First-principles data

KEuGeS₄ (No. 4) was studied in BEEF-vdW, where its a-axis lattice constant equals 6.825 angstrom, its b-axis lattice constant equals 6.760 angstrom, its c-axis length equals 8.817 angstrom and its unit-cell angle β equals 107.48 degrees.
wurtzite ZnS (P63mc) was studied in revPBE+D3, where its a-axis lattice constant equals 3.777 angstrom and its c-axis length equals 6.212 angstrom. In experiments on it, a = 3.814, c = 6.258 Å (wurtzite, metastable phase, stable above 1020 C).
MAX-phase V₂GeC was studied in vdW-DF3-opt2, where its K_0 equals 188 GPa. In experiments on it, the bulk modulus is 165 GPa (MAX phase).
Within rVV10, Tl-2212 (Tl₂Ba₂CaCu₂O₈) is found to have a local spin moment on Cu of 0.00 Bohr magnetons.
Within G0W0 from r2SCAN, monoclinic HfO₂ (No. 14) (r2SCAN-optimized structure) is found to have a calculated smallest direct gap of 6.33 eV. Measurements on it find a smallest direct gap of 5.61 eV (monoclinic, powder, 300 K, diffuse reflectance).
AsSeI (P21/c) was studied in revTPSS, where its ΔH_f equals -0.18 eV atom⁻¹.
potassium copper indium selenide (K₂CuIn₃Se₆) (No. 15) was studied in r2SCAN+D4, where its mean atomic volume equals 29.1 Å³/atom. When it is measured, the volume is 28.88 Å³/atom (293 K, diffraction).
Within BLYP, rock-salt NaF (remark: without LO-TO splitting) is found to have a top zone-centre optical mode of 221 cm-1. Measurements on it find a highest zone-centre phonon of 250.5 cm⁻¹.
KAl3(SO4)2(OH)6 (R-3m) was studied in HSE06+D3, where its G_iso equals 57.1 GPa, its isotropic Young's modulus equals 135 GPa, its polycrystalline Poisson's ratio ν equals 0.179, its elastic constant C11 equals 202 GPa, its elastic constant C12 equals 51.4 GPa and its elastic constant C13 equals 28.9 GPa.
hematite (Fe₂O₃) was studied in BLYP, where its mean atomic volume equals 10.4 Å³/atom. Experiment gives it a volume of 10.06 Å³/atom (diffraction).
Within rev-vdW-DF2, sylvanite AgAuTe₄ is found to have a mean atomic volume of 28.0 Å³/atom. In experiments on AgAuTe4 (P2/c), the volume is 27.76 Å³/atom (diffraction).
Within revPBE+D3, lithium tin arsenide (LiSn₂As₂) (No. 166) is found to have a ΔH_f of -0.27 eV atom⁻¹.
L12 ScAl₃ was studied in PBEsol, at 300 K with vibrations, on the crystal relaxed again in that, where its mean atomic volume equals 17.1 Å³/atom.
Within DFT (r2SCAN), stibnite Sb2S3 (Pnma) is found to have a mean atomic volume of 26.0 Å³/atom. Measurements on it find a volume of 24.25 Å³/atom (diffraction).
chalcopyrite CdSiAs₂ was studied in BLYP, where its a-axis lattice constant equals 6.082 angstrom and its c-axis length equals 11.342 angstrom. Measurements on it find a = 5.884, c = 10.882 Å (chalcopyrite, 298 K).
Within r2SCAN+rVV10, NiPS₃ (No. 12) is found to have a mean atomic volume of 18.5 Å³/atom.